How well do first-principles methods describe C4N4Te (P212121)?

Volume: experiment: 16.72 Å³/atom (173 K, diffraction) | calculated: r2SCAN+rVV10 15.76 Å³/atom; DFT (r2SCAN) 17.9 Å³/atom